Compound & Space group & Case & Functional & Remark & Result & experimental value \\
\hline
ordered Na₀.₅Li₀.₅Ta₀.₅Nb₀.₅O₃ & No. 146 & (11-20) biaxial strain, ε = -1.5% & revPBE & - & volume 11.8 Å³ per atom & - \\
ordered Ge₀.₅Si₀.₅O₂ & No. 69 & 12 GPa & HSE06@PBE & - & calculated band gap 6.62 eV & - \\
Ti2WRu3 & Cmmm & -1.5% uniaxial strain along [100] & DFT (PBE) & - & lattice constant a 4.339 Å; lattice constant b 13.27 Å; lattice constant c 3.068 Å; density 10.95 g/cm³; mean distance to the nearest neighbour 2.657 Å; shortest distance from Ti to its first shell of neighbours 2.658 Å & - \\
Nb₆CN₂ & No. 164 & (0001) biaxial strain, ε = -3% & WC & doubtful: the average over energy may be far from the value at the Fermi level itself, and can even change the other way & density of states within about 0.2 eV of the Fermi level 0.467 states/eV per atom & - \\
gamma-Si3N4 & Fd-3m & - & DFT (PBEsol) & - & static permittivity 12.4 & Si3N4 (phase not stated): static permittivity = 7 (298 K) \\
ordered Ge₀.₃₇₅Si₀.₆₂₅ & No. 25 & biaxially strained by +3% in the (001) plane, cell otherwise fixed & r2SCAN meta-GGA & - & energy relative to the unstrained cell 23.31 meV/atom; mean in-plane stress, positive in tension 5.547 GPa & - \\
MgSiN₂ & No. 160 & (0001) biaxial strain, ε = -3% & DFT (PBE) & without LO-TO splitting & top optical phonon 1062 cm⁻¹ & unstrained MgSiN2 (wurtzite-derived orthorhombic, Pna21): highest zone-centre phonon = 1026 cm⁻¹ (powder, Raman) \\
YScInN3 & P3m1 & - & SevenNet-l3i5 (machine-learned potential) & - & volume 13.1 Å³ per atom & - \\
CrGa₄ & No. 12 & (001) biaxial strain, ε = -2% & DFT (PBE) & - & volume 15.7 Å³ per atom & - \\
La2FeAlO6 & P4/mmm & - & DFT (PBEsol) & - & lattice constant a 3.773 Å; lattice constant c 7.614 Å; density 6.995 g/cm³; mean distance to the nearest neighbour 2.041 Å & - \\
ordered MgSe₀.₂Te₀.₈ & No. 160 & - & DFT (PBEsol) & - & volume 31.9 Å³ per atom & - \\
6H-PbI2 & P3m1 & - & HSE03 & - & calculated smallest direct gap 2.770 eV & PbI2 (P-3m1): band gap = 2.32 eV (298 K, direct) \\
CsBaI₃ & No. 62 & -2.25% uniaxial deformation along [001], cell otherwise fixed & r2SCAN meta-GGA & - & mean distance to the nearest neighbour 3.522 Å; shortest distance from Ba to its first shell of neighbours 3.403 Å; longest distance from Ba to its first shell of neighbours 3.707 Å & - \\
CoFe₃ & No. 123 & - & DFT (PBEsol) & - & density 8.530 g/cm³; mean distance to the nearest neighbour 2.427 Å; lattice constant a 2.803 Å; lattice constant c 5.613 Å; mean distance from the Co site to its 8 nearest neighbours 2.425 Å & - \\
Al3V3P8 & R3 & - & PET-OMat-S (machine-learned potential) & - & volume 22.1 Å³ per atom & - \\
cubic perovskite PbSnO₃ & No. 221 & 2.5 GPa & HSE06 hybrid DFT & - & calculated band gap 3.30 eV & PbSnO3 (Fd-3m) at ambient pressure: band gap = 2.8 eV (powder, UV-vis diffuse reflectance) \\